Compound, Symmetry, System, Method, Remark, Result, measured
Fe-Co-Rh compound Fe5CoRh2, I4/mmm, -, GGA-PBEsol, -, unit-cell edge length a 5.783 Å; unit-cell parameter c 5.809 Å; mass density 9.300 g/cm^3; mean distance to the closest neighbouring atom 2.508 Å; smallest first-neighbour distance of iron 2.508 Å; maximum first-shell Fe–neighbour separation r_max 2.508 Å, -
Fe3Cu4, R3, +3% biaxial strain in the (10-10) plane, GGA-PBEsol, doubtful, strain energy Es 18.12 meV atom⁻¹, -
Ge2S3, Pnma, -, rev-vdW-DF2, -, calculated E_gap 0.24 eV, -
C16H24Cl4CuN2, C2, -, r²SCAN+D3(BJ), -, average volume per atom 10.5 Å3/atom, "volume = 11.23 Å³/atom (293 K, diffraction)"
ZnAs2, P-3m1, -, SCAN+rVV10, -, electronic density of states near the Fermi level (within about 0.2 eV) 0.335 states/eV per atom; ⟨vF⟩ 9.708 10⁵ m/s, -
alpha-SnS, Pnma, +1.6% biaxial strain in the (001) plane, r²SCAN, -, unit-cell edge length a 11.57 Å; unit cell dimension b 4.022 Å; unit-cell parameter c 4.443 Å; mass density 4.844 g/cm^3; mean distance to the closest neighbouring atom 2.623 Å; smallest first-neighbour distance of tin 2.623 Å, "SnS (Pnma): a = 11.32, b = 4.05, c = 4.242 Å (diffraction, on the paper's own axes); unstrained SnS (orthorhombic, Pnma): density = 5.08 g/cm³"
AuCa2O2Cl, R-3m, -, rSCAN, -, average volume per atom 18.9 Å3/atom, -
SnTi4C2Se, P-6m2, -, TM, -, electronic density of states near the Fermi level (within about 0.2 eV) 0.432 states/eV per atom, -
MAX-phase GaTi2N, -, -, r²SCAN+D3(BJ), -, electronic density of states near the Fermi level (within about 0.2 eV) 0.388 states/eV per atom, -
LaYP2, R-3m, -, GGA-PBEsol, -, electronic density of states near the Fermi level (within about 0.2 eV) 0.123 states/eV per atom, -
Ag-Cu compound AgCu5, P-3m1, -, EAM (force field), -, lowest zone-centre optic mode frequency (negative when imaginary) 37.83 cm-1, -
HfRuFeGe, F-43m, -, SCAN+rVV10, -, calculated E_gap 0.48 eV, -
sodium copper sulfide NaCuS, Cmcm, -, MACE-MPA-0 (machine-learned potential), -, Hill shear modulus 18.11 GPa; Hill-averaged Young's modulus 47.12 GPa; highest phonon frequency at q = 0 for the cell used in the calculation 310.3 cm-1; ν_VRH 0.301; polycrystalline longitudinal elastic wave velocity vl 4.258 km/s; polycrystalline shear wave velocity 2.273 km/s, -
Al2In3P2Sb3, R3m, -, r²SCAN50, -, calculated direct band gap 2.352 eV, -
Rh3CoSb4P4, P1, -, r²SCAN, -, formation energy -0.54 eV atom⁻¹, -
Ti-Ir compound TiIr, P4/mmm, -1.6% [001] uniaxial strain, HSE12s+SOC, -, calculated E_gap 0.00 eV, "unstrained TiIr (phase not stated): band gap = 0 eV (a metal, no gap)"